Computed values

Ta2VN3 (P-6m2) by AM05+SOC (remark: doubtful) -> density of states within about 0.2 eV of the Fermi energy 0.073 states/eV per atom
GaAl₂SbAs₂ (I-4m2, tetragonal) by PET-OMAD-S (machine-learned potential) -> atomic volume 24.8 Å³ per atom
B3 AlP, +2% strain applied along the [111] axis by PBEsol -> energy difference ΔE with respect to the unstrained lattice 3.629 meV per atom, uniaxial stress (+ tensile, − compressive) 2.884 GPa
HfBe (Cmmm, orthorhombic) by PBEsol (remark: doubtful: the cell and its end members may not have kept one structure) -> alloy formation energy referenced to the P63/mmc phases of beryllium and hafnium -91.48 meV per atom
B2 WMo by EAM (force field) -> isotropic shear modulus μ (Hill approximation) 137.4 GPa, Young's modulus E in the Hill approximation 356.9 GPa, elastic stiffness c11 488.1 GPa, elastic stiffness c12 199.1 GPa, elastic stiffness c44 132.9 GPa, Poisson's ratio (Voigt–Reuss–Hill average) 0.299
LiZnP (F-43m, cubic) by PBEsol -> lowest zone-center optical phonon frequency (negative if imaginary) 236.9 cm-1, orientation-averaged phonon thermal conductivity at 300 K 10.27 W/(m·K), average κL at 300 K (isotopically pure) 10.49 W/(m·K)
Ta₃Ru₂Ga (P4/mmm, tetragonal) by LDA -> density of states within about 0.2 eV of the Fermi energy 0.679 states/eV per atom
rock-salt NaF (Fm-3m) by PBE -> isotropic shear modulus μ (Hill approximation) 29.36 GPa, Young's modulus E in the Hill approximation 72.31 GPa, elastic stiffness c11 90.93 GPa, elastic stiffness c12 21.87 GPa, elastic stiffness c44 26.34 GPa, Poisson's ratio (Voigt–Reuss–Hill average) 0.232; vs measured: shear modulus 30.7 GPa, Young's modulus 77 GPa (polycrystal, 298 K), C11 97 GPa (NaCl type, single crystal, 300 K), C12 23.8 GPa (cubic, single crystal), C44 28.8 GPa (rocksalt, low-temperature limit), Poisson's ratio 0.24 (cubic, 293 K, polycrystal average from single-crystal data)
Pd (Fm-3m, cubic), at 8 GPa by PBEsol+SOC -> calculated bandgap energy 0.00 eV; vs measured: Pd (Fm-3m) at ambient pressure: band gap 0 eV (a metal, no gap)
VAs (P6₃/mmc, hexagonal) by PET-OMAD-S (machine-learned potential) -> elastic stiffness c44 182.2 GPa, Poisson's ratio (Voigt–Reuss–Hill average) 0.226, longitudinal wave speed cL in a polycrystal 6.235 km s⁻¹, transverse wave speed cT in a polycrystalline solid 3.708 km s⁻¹, θD^el 499.2 K
ZrSiC₂ (P3m1, trigonal) by rSCAN (remark: doubtful) -> electron band mass 0.26 m_e
NiB (Pnma, orthorhombic) by PET-OMAD-S (machine-learned potential) (remark: without LO-TO splitting) -> highest Γ-point phonon frequency 782 cm-1
B1 RbF by LDA -> isotropic shear modulus μ (Hill approximation) 16.67 GPa, Young's modulus E in the Hill approximation 43.74 GPa, elastic stiffness c11 83.95 GPa, elastic stiffness c12 16.09 GPa, elastic stiffness c44 9.91 GPa, ω_max(Γ) of the simulation cell 190.6 cm-1; vs measured: shear modulus 12.7 GPa (single crystal, Voigt-Reuss-Hill average of single-crystal constants), Young's modulus 33.35 GPa (NaCl structure, polycrystal, 298 K, Voigt-Reuss-Hill average of single-crystal constants, from single-crystal elastic constants), C11 55.09 GPa (NaCl type, single crystal, 300 K, adiabatic), C12 13.5 GPa, C44 9.1 GPa (rock salt, single crystal)
face-centered tetragonal In by RPBE -> atomic volume 28.8 Å³ per atom; vs measured: volume 25.49 Å³/atom (diffraction)
TaWMoRu (F-43m, cubic) by MACE-MPA-0 (machine-learned potential) (remark: without LO-TO splitting) -> highest Γ-point phonon frequency 214 cm-1
CdCl2 (R-3m), +2.4% biaxial strain in the (0001) plane by PET-OMat-S+D3(BJ) (machine-learned potential) -> energy difference ΔE with respect to the unstrained lattice 5.553 meV per atom, mean in-plane normal stress in the tension-positive convention 1.414 GPa
CdZnS₂ (P-4m2, tetragonal), +2.4% equibiaxial strain in (001) by PBEsol -> a-axis length 4.022 Å, unit-cell edge length c 5.470 Å, mass per unit volume 4.540 g/cc, mean nearest-neighbor separation 2.394 Å, min. Cd–1NN distance 2.516 Å, maximum first-shell bond length around cadmium 2.516 Å
Ti₄Al₂CN (P-3m1, trigonal) by PBE (remark: doubtful: it includes the strain energy of another functional's geometry) -> formation energy from the elements -0.97 eV atom⁻¹
GaBPSb (P3m1, trigonal) by PBEsol -> a-axis length 3.742 Å, unit-cell edge length c 6.268 Å, mass per unit volume 5.097 g/cc, mean nearest-neighbor separation 2.148 Å
GaAl₂N₃ (P3m1, trigonal), -2% equibiaxial strain in (0001) by PBEsol -> strain perpendicular to the (0001) plane 0.831 %
TaC₂ (P6/mmm, hexagonal) by PBE -> atomic volume 9.2 Å³ per atom
BaGaSnH (P3m1, trigonal) by PBEsol -> a-axis length 4.532 Å, unit-cell edge length c 5.199 Å, mass per unit volume 5.867 g/cc, mean nearest-neighbor separation 2.202 Å
NaI (Fm-3m), at 1 GPa by PET-OMAD-S (machine-learned potential) -> atomic volume 31.1 Å³ per atom; vs measured: NaI (Fm-3m) at ambient pressure: volume 33.90 Å³/atom (diffraction)
Cd₂SSe (P-4m2, tetragonal), -0.8% equibiaxial strain in (001) by MACE-MPA-0 (machine-learned potential) -> atomic volume 28.1 Å³ per atom